Computed values

Within LDA, HgZn3Se4 (Amm2) is found to have an average volume per atom of 25 Å3/atom.

PtNaRbH2 (R3m) was studied in LDA, where its average volume per atom equals 22 Å3/atom.

Within PBEsol, ZnAl2S4 (P-42m) is found to have an average volume per atom of 20 Å3/atom. In experiments on ZnAl2S4 (Fd-3m), the volume is 17.88 Å³/atom (diffraction).

Within HSE06, Bi3Mn6Se2S (C2/m) (remark: not the ground state) is found to have an average volume per atom of 23 Å3/atom.

Within BEEF-vdW, Al5P3As2 (Cm) is found to have an average volume per atom of 22 Å3/atom.

Within r2SCAN, KNa2Au3SbAs (R3m) is found to have an average volume per atom of 25 Å3/atom.

MgCaSr2O4 (I-4m2) was studied in rigid-ion Morse (force field), where its average volume per atom equals 14 Å3/atom.

Within PET-OMAD-S (machine-learned potential), CsCl-type TlMg is found to have an average volume per atom of 24 Å3/atom. In experiments on it, the volume is 23.88 Å³/atom (diffraction).

Ga2S2Se (I4_1md) was studied in PBEsol, where its average volume per atom equals 24 Å3/atom.

Within PET-OMat-S (machine-learned potential), CuMo3 (Pm-3n) is found to have an average volume per atom of 15 Å3/atom.

Within r2SCAN, RbKMgGeO4 (I-4) is found to have an average volume per atom of 16 Å3/atom.

Within LDA, TiZrSi2 (Amm2) is found to have an average volume per atom of 16 Å3/atom.

Within PBEsol, BeCuAs (R-3m) is found to have an average volume per atom of 14 Å3/atom.

BiP3S6 (P2_1/m) was studied in PET-MAD-S 1.6+D3(BJ) (machine-learned potential), where its average volume per atom equals 22 Å3/atom.

AlZn2BaGe (Imm2) was studied in r2SCAN, where its average volume per atom equals 22 Å3/atom.

Within HSEsol, Bi2Cd4O (I4/mmm) is found to have an average volume per atom of 23 Å3/atom.

ZnCd3Te3S (Pmm2) (-2% uniaxial strain along [001]) was studied in r2SCAN, where its average volume per atom equals 31 Å3/atom.

Within HSE12s, AlV3Nb2 (R-3m) (+2.4% biaxial strain in the (11-20) plane) is found to have an average volume per atom of 15 Å3/atom.

Sn2CuAu2Co (Immm) (+0.75% uniaxial strain along [100]) was studied in PET-OMat-S (machine-learned potential) (remark: not the ground state), where its average volume per atom equals 18 Å3/atom.

Within LDA, RbCaSbI6 (P312) (remark: doubtful: it relaxed to a cell whose proportions differ from the given one's by over 8%) is found to have an average volume per atom of 43 Å3/atom.

Ga4Se3S (P6_3mc) (-2.4% biaxial strain in the (0001) plane) was studied in r2SCAN+D3(BJ), where its average volume per atom equals 23 Å3/atom.

Within HISS, BiIrTi6 (Pm-3) (+0.5% biaxial strain in the (001) plane) is found to have an average volume per atom of 17 Å3/atom.

Within HSE06, Rh5V3 (Amm2) is found to have an average volume per atom of 13 Å3/atom.

TaSn2Se4Te2 (C2/m) (+0.5% biaxial strain in the (001) plane) was studied in LDA, where its average volume per atom equals 26 Å3/atom.